Q: What does optB86b-vdW give for trigonal Cl2HfOZr (P3m1)?
A: The volume is 17.8 Å³ per atom.

Q: What does r2SCAN+rVV10 give for triclinic Al2BaI6Te (P1)?
A: The volume is 41.9 Å³ per atom.

Q: What does r²SCAN give for rhombohedral AsSSn2 (R-3m)?
A: The volume is 23.9 Å³ per atom.

Task: estimate the r²SCAN result for monoclinic S2Sb2Sr (C2/m).
Answer: volume 30.7 Å³ per atom

Q: What does r2SCAN+rVV10 give for NbTe (P-6m2)?
A: The volume is 21.4 Å³ per atom.

In experiments on Ta3Sb (Pm-3n), the volume is 18.24 Å³/atom (diffraction).
Task: estimate the r²SCAN result for Ta3Sb (Pm-3n).
Answer: volume 18.3 Å³ per atom

Task: estimate the r²SCAN result for SrOsSi3 (I4mm).
Answer: volume 18.4 Å³ per atom

Task: estimate the r2SCAN+rVV10 result for MoO3·H2O (C2).
Answer: volume 10.4 Å³ per atom

Q: What does r²SCAN give for orthorhombic AsBrCdHg (I212121)?
A: The volume is 32.9 Å³ per atom.

As measured, ClFSn (Pnma) has a volume of 22.59 Å³/atom (diffraction).
Task: estimate the r2SCAN+rVV10 result for orthorhombic ClFSn (Pna21).
Answer: volume 21.1 Å³ per atom

Experiment gives O6Se2Ti (P21/c) a volume of 13.75 Å³/atom (diffraction).
Q: What does r²SCAN give for trigonal O6Se2Ti (P-3)?
A: The volume is 14.8 Å³ per atom.

Q: What does r2SCAN+D4 give for monoclinic CuTe2Y (P21/m)?
A: The volume is 27.6 Å³ per atom.

Experimentally, H2NNa (Fddd) has a volume of 11.79 Å³/atom (diffraction).
Q: What does r2SCAN+D3 give for monoclinic H2NNa (C2/c)?
A: The volume is 9.7 Å³ per atom.

Q: What does r2SCAN+rVV10 give for trigonal Br6GeMgRb2 (P-3m1)?
A: The volume is 31.6 Å³ per atom.

Task: estimate the r²SCAN result for orthorhombic BRe2Ti (Cmcm).
Answer: volume 12.7 Å³ per atom

Q: What does r²SCAN give for Pd3Be2 (I4/mmm)?
A: The volume is 11.9 Å³ per atom.